Calculated properties

rev-vdW-DF2 predicts that GaAlNSb (space group Pmn2_1) has a heat of formation of -0.20 eV/atom.
HSE06 gives TaMn4Au (space group F-43m) (remark: doubtful; without LO-TO splitting) a maximum zone-center phonon frequency (no LO-TO splitting) of 397 cm-1.
SCAN predicts that W3TaB4 (space group Amm2) (+3% biaxial strain in the (100) plane) has an average DOS within approximately ±0.2 eV of the Fermi level of 0.331 states/eV per atom.
GLLB-SC predicts that wurtzite-derived Zn2PN3 (-2.4% uniaxial strain along [100]) has a hole eff. mass (directional harmonic avg.) of 0.889 mₑ.
rev-vdW-DF2 predicts that HfW2S8 (space group P-3m1) (remark: without LO-TO splitting) has a maximum zone-center phonon frequency (no LO-TO splitting) of 519 cm-1.
PBEsol gives MgCdHg2Se4 (space group I-42m) (+3% biaxial strain in the (110) plane, other dimensions held) a strain-induced change in total energy of 16.15 meV/atom and a direction-averaged in-plane stress σip (positive for tension) of 2.960 GPa.
LDA gives ordered Ge0.875Si0.125 (space group Cm) (+1.5% uniaxial strain along [100]) a strain-induced change in total energy of 2.143 meV/atom and a uniaxial normal stress (compression negative) of 2.078 GPa.
SevenNet-l3i5 (machine-learned potential) predicts that SrTaO3 (space group I4/mcm) (+1% uniaxial strain along [110]) has a strain-induced change in total energy of 1.106 meV/atom and a uniaxial normal stress (compression negative) of 2.641 GPa.
AM05 gives Bi2RuTiO6 (space group C2/m) a theoretical band gap Eg of 0.00 eV.
PBEsol gives CsPbI3 (space group Cmcm) (+1.6% biaxial strain in the (001) plane) a median optical transition energy of 4.515 eV, a strain-induced change in total energy of 1.393 meV/atom and a direction-averaged in-plane stress σip (positive for tension) of 0.313 GPa.
PET-OMat-S (machine-learned potential) predicts that Ru2CoPt4Ag (space group P4/mmm) (remark: without LO-TO splitting) has a maximum zone-center phonon frequency (no LO-TO splitting) of 212 cm-1.
r2SCAN gives MgGe2O5 (space group P-1) an average volume per atom of 10.1 Å^3/atom.
PET-OMat-S (machine-learned potential) gives K2FeO4 (space group Cmcm) (remark: without LO-TO splitting) a maximum zone-center phonon frequency (no LO-TO splitting) of 841 cm-1.
CHGNet 0.3.0 (machine-learned potential) predicts that NiAs-type AuSn (+2% biaxial strain in the (0001) plane) has a strain-induced change in total energy of 2.611 meV/atom and a direction-averaged in-plane stress σip (positive for tension) of 0.885 GPa.
PBEsol predicts that Ba2IrPtSe6 (space group Fm-3m) has a heat of formation of -0.66 eV/atom.
HSE06+D3 gives C2H6Cd (space group P2_1/c) a lattice parameter a of 7.320 Å, a length of lattice vector b of 7.529 Å, a c of 8.135 Å, a density of 2.414 g cm⁻³, a ⟨dNN⟩ of 1.208 Å and a β (conventional cell) of 119.0 degrees.
rVV10 gives C12H16Cl4N2O6Pt (space group P-1) an average volume per atom of 11.1 Å^3/atom. In the lab, it shows a volume of 11.36 Å³/atom (173 K, diffraction).
PBEsol predicts that Pb4Hg2S5Se (space group P3m1) has an average volume per atom of 31.5 Å^3/atom.
r2SCAN predicts that VNiSi (space group Pnma) (-2% biaxial strain in the (010) plane) has an average volume per atom of 11.8 Å^3/atom.
PBEsol+DMFT gives CrGa (space group Pm-3m) (-1.6% uniaxial strain along [111]) a largest lasting magnetic moment of any d shell in the paramagnetic regime of 2.802 μ_B and a maximum equal-time d-shell moment of 3.241 μ_B.
r²SCAN-L predicts that WMo2O8 (space group P-3m1) (+1% biaxial strain in the (001) plane) has an average DOS within approximately ±0.4 eV of the Fermi level of 0.298 states/eV per atom.
r²SCAN+D3(BJ) predicts that C16H10ZnN4O2 (space group P-1) (at 3 GPa) (remark: doubtful) has an effective mass of electrons of 5.89 mₑ.
PBEsol predicts that FeSi (space group P21/c) has an average DOS within approximately ±0.2 eV of the Fermi level of 0.900 states/eV per atom, a spin polarisation in the vicinity of the Fermi level of -21.74 % and a highest spin moment of any atom of 0.800 μ_B.
MACE-MPA-0+D3(BJ) (machine-learned potential) gives AlAu3O6 (space group P-1) a lowest zone-center optical phonon frequency (negative if imaginary) of 99.58 cm-1.
PBEsol gives NaAu3HfTe4 (space group P-43m) a hole eff. mass (directional harmonic avg.) of 0.295 mₑ.
vdW-DF-cx gives AgNCO (space group R3m) (on the lattice of NaNCO) an effective mass of electrons of 0.65 mₑ.
r2SCAN gives Sc5Ag4Al (space group P4/mmm) a heat of formation of -0.33 eV/atom.
r2SCAN predicts that Ti3Ru2In3 (space group P-62m) has a heat of formation of -0.41 eV/atom.
r²SCAN+D3(BJ) predicts that C2H9N11O8 (space group C2/c) (at 1 GPa) (remark: doubtful: two programs disagree under rVV10) has a c of 12.34 Å. As measured, C2H9N11O8 (C2/c) has a = 11.682, b = 8.145, c = 13.002 Å (single crystal, 85 K, single-crystal X-ray diffraction, on the paper's own axes).
optPBE-vdW gives Ni3PtCu4 (space group P2/m) (remark: doubtful: it includes the strain energy of another functional's geometry) a heat of formation of -0.01 eV/atom.
r2SCAN predicts that V3Ga3Al2 (space group Pmmm) has an incompressibility of 143 GPa.
PET-OMat-S (machine-learned potential) gives TaZr2C2 (space group P63/mmc) an average volume per atom of 14.9 Å^3/atom.